Volume: calculated and measured

CsOsO3N (Pnma)
- calculated, r2SCAN: 20.64 Å³/atom
- calculated, PBEsol: 20.32 Å³/atom
- calculated, HSE06: 21.84 Å³/atom
- lab: 20.53 Å³/atom (diffraction)

Hg(IO3)2 (P21)
- calculated, r2SCAN: 16.13 Å³/atom
- calculated, HSE06+D3: 15.86 Å³/atom
- calculated, r2SCAN+rVV10: 15.47 Å³/atom
- lab: 15.72 Å³/atom (diffraction)
- lab: 15.78 Å³/atom (diffraction)

Mn3ZnN (Pm-3m)
- calculated, PET-OMat-S (machine-learned potential): 10.96 Å³/atom
- calculated, PBEsol: 10.38 Å³/atom
- calculated, PBE: 11.24 Å³/atom
- lab: 11.88 Å³/atom (diffraction)

C14H18Ag2I4N2 (P-1)
- calculated, r2SCAN+rVV10: 13.1 Å³/atom
- lab: 13.71 Å³/atom (298 K, diffraction)

Tm2O2S (P-3m1)
- calculated, PBE: 15.81 Å³/atom
- calculated, HSE06: 15.51 Å³/atom
- calculated, PBEsol: 15.41 Å³/atom
- lab: 15.83 Å³/atom (diffraction)
- lab: 15.90 Å³/atom (diffraction)

YPo (Fm-3m)
- calculated, PBEsol: 30.55 Å³/atom
- calculated, r2SCAN: 31.8 Å³/atom
- calculated, LDA: 29.68 Å³/atom
- lab: 30.53 Å³/atom (diffraction)

tetragonal Na3SbS4 (P-421c)
- calculated, PBE0: 23.6 Å³/atom
- calculated, PBE: 24.12 Å³/atom
- calculated, LDA: 21.35 Å³/atom
- lab: 23.39 Å³/atom (diffraction)

LiLaP4O12 (C2/c)
- calculated, r2SCAN: 13.08 Å³/atom
- lab: 12.50 Å³/atom (298 K, diffraction)

Li2Pd3B (P4132)
- calculated, r2SCAN: 12.94 Å³/atom
- lab: 12.83 Å³/atom (diffraction)

Tl3PbCl5 (P41)
- calculated, r2SCAN+rVV10: 28.53 Å³/atom
- lab: 29.56 Å³/atom (diffraction)

zinc-blende ZnSe
- calculated, HSE06: 23.18 Å³/atom
- calculated, r2SCAN: 22.73 Å³/atom
- calculated, PBE0: 23.11 Å³/atom
- lab: 22.55 Å³/atom (diffraction)
- lab: 22.76 Å³/atom (diffraction)

benitoite-type KMgP3O9
- calculated, r2SCAN0: 13.12 Å³/atom
- calculated, r2SCAN: 13.32 Å³/atom
- lab: 13.19 Å³/atom (diffraction)